DFT results

Hg3(BO3)2 (space group R-3c)
functional: DFT (PBEsol)
volume: 14.1 Å³/atom
experiment: volume 13.55 Å³/atom (293 K, diffraction)